Calculated properties

| formula | space group | case | theory | atomic volume [Å³ per atom] | measured |
|---|---|---|---|---|---|
| TaTi4C5 | I4/m, #87 | - | GFN1-xTB (tight binding) | 9 | - |
| Ba3Ge2Si2 | Immm, #71 | +2.25% (001) biaxial strain | DFT-PBEsol | 29 | - |
| Al4NiLa2Ge2 | I4/mmm, #139 | +1.2% (100) biaxial strain | DFT-PBEsol | 20 | - |
| Ag5Cu | Cmmm, #65 | -1.5% (001) biaxial strain | DFT-PBEsol | 16 | - |
| Cu4Pt5Ni | P4/mmm, #123 | - | hybrid DFT (HSE06) | 14 | - |
| TlCuS2 | P-4m2, #115 | - | PET-OMat-S (machine-learned potential) | 23 | TlCuS2 (I-42d): volume = 21.87 Å³/atom (diffraction) |
| Ag2Na4I5Cl | C2/m, #12 | - | DFT-PBEsol | 30 | - |
| C20H17ClN2O4 | P1, #1 | under 8 GPa | MACE-MPA-0+D3(BJ) (machine-learned potential) | 8 | C20H17ClN2O4 (P1) at ambient pressure: volume = 10.29 Å³/atom (296 K, diffraction) |
| SnMg4SiO8 | P3m1, #156 | uniaxial strain ∥ [1-100]: +2% | PET-OMAD-S (machine-learned potential) | 11 | - |
| Sn3S3Se2Te | P3m1 | +0.8% biaxial strain in the (0001) plane | r2SCAN+D3(BJ) | 26 | - |
| C10H6S2 | P-1, #2 | under 1 GPa | r2SCAN+D3(BJ) | 10 | C10H6S2 (P-1) at ambient pressure: volume = 11.80 Å³/atom (298 K, diffraction) |
| Al2Zn3S5Se | R3, #146 | - | DFT-PBEsol | 21 | - |
| SnAl3IrY3Ge | P-6, #174 | - | MACE-MPA-0 (machine-learned potential) | 21 | - |
| NiPd2Si4 | C2/m, #12 | uniaxial strain ∥ [100]: +1.6% | MACE-MPA-0 (machine-learned potential) | 15 | - |
| XeC2O4F2 | C2/m, #12 | under 6 GPa | r2SCAN+D3(BJ) | 13 | - |
| InCuRbF6 | P-31c, #163 | - | DFT-PBEsol | 18 | - |
| Ga2Ru | Fddd, #70 | +0.5% (001) biaxial strain | SevenNet-l3i5 (machine-learned potential) | 15 | - |
| Be3MgSe4 | P-43m, #215 | - | hybrid DFT (HSE06) | 19 | - |
| Li2TeCl6 | P-31m | +3% uniaxial strain along [1-100] | HSE06+D3 | 24 | - |
| Y2ScHf3Ir6 | Immm | - | DFT (r2SCAN) | 18 | - |
| BaSiF6 (barium hexafluorosilicate) | R-3, #148 | - | DFT (r2SCAN) | 13 | BaSiF6 (R-3m): volume = 13.08 Å³/atom (diffraction) |
| NbMgSr2O6 | C2/m, #12 | +3% (001) biaxial strain | PET-OMat-S (machine-learned potential) | 14 | - |
| In2AuTi3 | P4/mmm, #123 | -3% (001) biaxial strain | PET-OMat-S (machine-learned potential) | 18 | - |
| Lu2PN2 | I4/mmm, #139 | - | DFT (LDA) | 15 | - |
| Al2AuPtLa | P4/nmm, #129 | - | PET-MAD-S 1.6 (machine-learned potential) | 20 | - |
| Ti4AlC2O | P-6m2 | - | DFT (r2SCAN) | 12 | - |
| W2Zr2N3 | C2/m, #12 | uniaxial strain ∥ [100]: -1.6% | DFT-PBEsol | 12 | - |
| Cu3Pt2Ir | Pmmm, #47 | - | hybrid DFT (HSE06) | 13 | - |
| MoTi4HfSi4 | P4/m, #83 | uniaxial strain ∥ [110]: -2.4% | MACE-MPA-0 (machine-learned potential) | 15 | - |
| Nb3C4 | Immm, #71 | - | DFT (r2SCAN) | 10 | - |
| Sn4Pd2Ag | R-3m, #166 | - | DFT (LDA) | 21 | - |
| AlCu2Ta | P4/mmm, #123 | - | PET-OMat-S (machine-learned potential) | 14 | - |